{"formula": "B2 AlPd", "sg": "Pm-3m", "case": "-1.6% axial strain in the [110] direction", "xc": "PBE", "mean atomic volume [Å³ per atom]": 14.6}
{"formula": "tetragonal TaNbRu2", "sg": "P4/mmm", "xc": "PBEsol", "mean atomic volume [Å³ per atom]": 15.6}
{"formula": "orthorhombic HfZrO4", "sg": "Pmmn", "case": "(001)-plane biaxial strain: +1%", "xc": "HSE06@PBE", "calculated energy gap [eV]": 6.08}
{"formula": "pyrite-type CdSe2", "sg": "Pa-3", "xc": "WC", "incompressibility [GPa]": 61}
{"formula": "rhombohedral Ti2Pd2AlP", "sg": "R3m", "xc": "PET-OMat-S (machine-learned potential)", "G_H [GPa]": 47.20, "Hill-averaged Young's modulus [GPa]": 126.9, "c11 [GPa]": 209.0, "c12 [GPa]": 107.4, "c13 [GPa]": 91.35, "c33 [GPa]": 225.6}
{"formula": "α′-Ag3In", "sg": "Pm-3m", "case": "(110)-plane biaxial strain: +1.5%", "xc": "revTPSS", "mean atomic volume [Å³ per atom]": 18.0, "experiment": "unstrained Ag3In (Pm-3m): volume 17.79 Å³/atom (diffraction)"}
{"formula": "monoclinic Pd2GeSi", "sg": "P21/m", "case": "cell parameters taken from Ni2GeSi", "xc": "PBEsol", "⟨d_NN⟩ [Å]": 2.345, "avg. NN distance at the Pd site (10 neighbors) [Å]": 2.513}
{"formula": "monoclinic Tl2BiSbS4", "sg": "C2/m", "xc": "PET-OMAD-S (machine-learned potential)", "ΔH_f [eV/atom]": -0.39}
{"formula": "rhombohedral Mg2AsCl", "sg": "R3m", "case": "(0001)-plane biaxial strain: +1.5%", "xc": "PBE+D3", "elastic strain energy [meV/atom]": 3.043, "average of the two in-plane principal stresses (tension taken as positive) [GPa]": 1.082}
{"formula": "tetragonal Mg2CdHg2Te5", "sg": "I-4m2", "case": "+3% biaxial strain in (110), no Poisson relaxation", "xc": "PBE", "effective mass of electrons [m_0]": 0.06}
{"formula": "orthorhombic ZnGeN2", "case": "(001)-plane biaxial strain: -3%", "xc": "revPBE", "effective mass of electrons [m_0]": 0.20}
{"formula": "tetragonal Pb2TiSnO6", "sg": "P4/mmm", "case": "P = 5 GPa", "xc": "LDA", "calculated energy gap [eV]": 1.81}
{"formula": "tetragonal Pb5STe4", "sg": "I4/mmm", "case": "(001)-plane biaxial strain: -1.5%", "xc": "GFN1-xTB (tight binding)", "elastic strain energy [meV/atom]": 10.36, "average of the two in-plane principal stresses (tension taken as positive) [GPa]": -3.896}
{"formula": "rhombohedral CdMnTi2O6", "sg": "R3", "case": "+3.6% [11-20]/[0001] shear strain", "xc": "PBE+U", "largest atomic spin magnetic moment [μB]": 4.617}
{"formula": "orthorhombic Ba3Al2Si2", "sg": "Immm", "case": "(010)-plane biaxial strain: +1%", "xc": "PBEsol", "lattice parameter a [Å]": 4.302, "lattice constant b [Å]": 4.973, "cell parameter along the c axis [Å]": 20.04, "density [g/cm3]": 4.044, "⟨d_NN⟩ [Å]": 2.944, "shortest Si–X distance (X in the first shell) [Å]": 2.542, "experiment": "Ba3Al2Si2 (Immm): a = 4.204, b = 5.081, c = 19.57 Å (diffraction, on the paper's own axes)"}
{"formula": "monoclinic K5SnAs3", "sg": "P21/c", "case": "(001)-plane biaxial strain: +0.5%", "xc": "PET-OMat-S (machine-learned potential)", "mean atomic volume [Å³ per atom]": 34.0, "experiment": "unstrained K5SnAs3 (P21/c): volume 32.29 Å³/atom (293 K, diffraction)"}
{"formula": "columbite TiO2", "case": "+1.6% axial strain in the [001] direction", "xc": "PBEsol", "remark": "without LO-TO splitting", "ω_max(Γ) [1/cm]": 800, "experiment": "unstrained TiO2 (rutile, P42/mnm): highest zone-centre phonon 24.78 THz (B2g mode, Raman scattering)"}
{"formula": "tetragonal LaMnAu2", "sg": "P4/mmm", "xc": "PBEsol", "density of electronic states g(E) within roughly 0.2 eV on either side of the Fermi level [states/eV per atom]": 0.652, "Fermi-surface average of v_F [10⁵ m/s]": 4.425, "near-E_F spin polarization [%]": -23.23, "largest atomic spin magnetic moment [μB]": 3.921}
{"formula": "trigonal Sn3C2Si", "sg": "P3m1", "xc": "LDA", "mean atomic volume [Å³ per atom]": 17.9}
{"formula": "CdZn4S5", "sg": "I-4m2", "xc": "PBE", "mean atomic volume [Å³ per atom]": 21.6}
{"formula": "Pt4S3Se3Te2", "sg": "Pm", "case": "+4.5% uniaxial strain along [100]", "xc": "vdW-DF-C09", "mean atomic volume [Å³ per atom]": 21.1}
{"formula": "RbSbP2", "sg": "Fd-3m", "case": "on the lattice of CsSbP2", "xc": "PBE", "calculated energy gap [eV]": 0.00}
{"formula": "ScTaO4", "sg": "P-1", "case": "+1% uniaxial strain along [100]", "xc": "PBEsol", "static dielectric constant ε_0": 20.2}
{"formula": "rhombohedral Mg3Al2O6", "sg": "R3m", "case": "(0001)-plane biaxial strain: +1.6%", "xc": "PBEsol", "mean atomic volume [Å³ per atom]": 10.7}